Task: estimate the DFT-PBE result for ordered LiGa₀.₅Al₀.₂₅In₀.₂₅O₂ [C2].
Answer: atomic volume 11.9 A^3/atom

Task: estimate the rev-vdW-DF2 result for GeMg₂Se₃ [P-3m1].
Answer: calculated band gap 0.97 eV

Task: estimate the r2SCAN+rVV10 result for RuTiCaSrO₆ [Pmmm].
Answer: magnetic moment per atom 0.09 Bohr magnetons per atom

Task: estimate the mBJ result for PbLi₂GeS₄ [I-42m].
Answer: calculated largest eigenvalue gap in the neighborhood of the Fermi level 3.101 eV and calculated energy gap between occupied and unoccupied states 3.101 eV
Experimentally, it has an optical gap of 2.41 eV (reported as an indirect gap, at an unstated temperature).

Task: estimate the DFT-PBE result for ScLuY₂O₆ [R3].
Answer: D_calc 6.008 g/cm³, mean NN distance 2.155 Å, lattice parameter a 5.655 Å and average distance from Sc to its 6 nearest neighbors 2.160 Å

Task: estimate the DFT-r2SCAN result for the (11-20) surface of ZnSiN2 [P3m1] (7.6 Å film).
Answer: CBM depth below vacuum 3.87 eV

Task: estimate the r2SCAN+D3(BJ) result for a nanosheet of ordered MoSe₁.₂₅S₀.₇₅ [Cm] (2-layer stack) (remark: doubtful).
Answer: CBM depth below vacuum 4.01 eV

Q: What does PBE+D3(BJ) give for a sheet of ZrTiSe4 [P2/m] (1 layer)?
A: The vacuum work function is 5.25 eV.

Task: estimate the PET-MAD-S 1.6 (machine-learned potential) result for Ga substituting for Hf in SnHfO4 [Cmmm] (1 in 4).
Answer: substitutional energy 7.61 eV

Task: estimate the PBE+D3(BJ) result for BiSbBr₆ [R3].
Answer: lattice parameter a 7.070 Å, c lattice constant 19.10 Å, D_calc 4.881 g/cm³, mean NN distance 2.833 Å and mean interlayer spacing ⟨d⟩ 6.366 Å

Q: What does DFT-PBE give for the (001) surface of Cs2CdF4 [I4/mmm] (22.3 Å film)?
A: The mean NN distance is 2.487 Å, the distance between the top and bottom atomic planes of the slab is 19.34 Å and the shortest interatomic distance d_min is 2.214 Å.

Task: estimate the DFT-PBEsol result for CuCo [P-6m2].
Answer: frequency of the lowest Γ-point optical mode (negative values denote imaginary frequencies) 123.2 1/cm

Q: What does PET-OMat-S+D3(BJ) (machine-learned potential) give for a neutral S vacancy (site 1 of 8) in HfSn3S8 [Cm] (24-atom cell, from the pure elements)?
A: The energy of formation is 1.85 eV.

Q: What does DFT-PBE give for VTaN₂(11-20) [P-6m2] (4.3 Å slab)?
A: The density of electronic states g(E) within roughly 0.2 eV on either side of the Fermi level is 1.029 states/eV per atom.

Q: What does DFT-PBEsol give for Al₈C₃Si₃ [P-1]?
A: The density of electronic states g(E) within roughly 0.4 eV on either side of the Fermi level is 0.262 states/eV per atom.

Q: What does WC give for ZnMg₅ [P2/m]?
A: The density of electronic states g(E) within roughly 0.4 eV on either side of the Fermi level is 0.361 states/eV per atom.

Task: estimate the DFT-PBE result for ordered In₀.₂Ga₀.₄Al₀.₄As [R3m] (remark: doubtful: it includes the strain energy of another functional's geometry).
Answer: ΔE_f -0.35 eV atom⁻¹

Task: estimate the DFT-PBEsol result for GaAl₃Sc₂N₆ [Cm].
Answer: average distance from Sc to its 6 nearest neighbors 2.162 Å and average distance from Al to its 6 nearest neighbors 2.098 Å

Q: What does DFT-PBE give for C_{Si} in c-Si (dopant: C, 3.12%)?
A: The lattice parameter a is 5.397 Å, the mean distance between the dopant and its 4 nearest neighbours is 2.003 Å and the relative change in volume per atom is -3.895 %.

Q: What does DFT-HSE06 give for MgZn2O3 [Imm2]?
A: The calculated largest eigenvalue gap in the neighborhood of the Fermi level is 3.059 eV and the calculated energy gap between occupied and unoccupied states is 3.059 eV.
Experimentally, MgZn2O3 (alloy, P63mc) has a band gap of 3.99 eV (film, optical transmission).

Q: What does DFT-PBEsol give for α-quartz SiO₂(0001) [P3₂21] (7.3 Å slab)?
A: The calculated band gap is 3.63 eV.
Experiment gives bulk SiO2 (quartz, P3121) a band gap of 9.0 eV (approximate).

Task: estimate the rev-vdW-DF2 result for As_{Te} in MoSeTe [P-6m2] (12.5% As doping, +1% biaxial strain in the (0001) plane) (remark: doubtful).
Answer: c lattice constant 13.28 Å

Task: estimate the PET-MAD-S 1.6 (machine-learned potential) result for CdSr₂BaGe₄Si [Cm].
Answer: atomic volume 26.0 A^3/atom

Task: estimate the DFT-PBE result for the (11-20) surface of CuZnS2 [P3m1] (9.4 Å film).
Answer: surface energy σ 0.40 J m-2